DFT results

CaFeSb2 (P4/nmm) / PBEsol+DMFT / largest long-lived d-shell local moment in the paramagnetic state: 1.027 Bohr magnetons / largest instantaneous d-shell moment m_inst: 2.002 Bohr magnetons / mass enhancement factor: 1.893
Sr2RhPt3Si4 (P-4m2) / PBEsol / average volume per atom: 17.7 Å3/atom
WNi4Al (F-43m), in the unit cell of WMn4Al / r2SCAN (remark: doubtful) / modulus of rigidity (Hill average): 64.77 GPa / VRH Young's modulus: 174.7 GPa / second-order elastic constant C11: 274.0 GPa / second-order elastic constant C12: 151.5 GPa / second-order elastic constant C44: 67.23 GPa / maximum spin magnetic moment on a single atom: 0.292 Bohr magnetons
Cu3AsSeS3 (Ama2) / MACE-MPA-0 (machine-learned potential) / B0: 60 GPa
LaInS2 (R-3m), -1.5% biaxial strain in the (0001) plane / WC / calculated direct band gap: 1.908 eV
VGe (P213) / PET-OMat-S (machine-learned potential) / average volume per atom: 14.6 Å3/atom
TaMnNi5Rh (Pmmm), -0.8% [010] uniaxial strain / r2SCAN / 589 nm reflectivity: 63.30 % / refractive index at 589 nm: 4.659 / k at 589 nm: 4.331 / refractive index at 193 nm: 1.151 / k at 193 nm: 2.217
BaCaBiBr (R-3m) / PBEsol / directional harmonic mean hole mass ⟨1/mh*⟩⁻¹: 1.992 m_0 / modulus of rigidity (Hill average): 12.92 GPa / VRH Young's modulus: 33.75 GPa / second-order elastic constant C11: 45.53 GPa / second-order elastic constant C12: 25.00 GPa
SnTeS4 (P-1), +0.5% biaxial strain in the (100) plane / rev-vdW-DF2 / average volume per atom: 24.2 Å3/atom
Pb2ZrO4 (I4/mmm), at a pressure of 12 GPa / LDA / average volume per atom: 14.2 Å3/atom
Pb2CdS3 (I4/mmm), (110) biaxial strain, ε = +1.5% / r2SCAN / E_strain: 3.951 meV per atom / avg. in-plane stress (+ = tension): 1.577 GPa
copper indium sulfide (Aem2) / PBEsol (remark: doubtful: it relaxed to a cell whose proportions differ from the given one's by over 8%) / formation energy: -0.48 eV per atom; vs measured: CuInS2 (I-42d): formation enthalpy -222 kJ/mol (give or take 0.034, from 902 to 1,110 K, by Knudsen-cell mass spectrometry)